How well do first-principles methods describe fluoro-tremolite Ca2Mg5Si8O22F2?

Volume. Calculations give 11.55 Å³/atom with DFT-r2SCAN. Experiment gives 11.51 Å³/atom (diffraction).

Density. Calculations give 3.01 g/cm³ with DFT-r2SCAN. Measurements give 3.018 g/cm³ (fluor-tremolite, 293 K, X-ray) and 3.019 g/cm³ (fluor-tremolite, 293 K).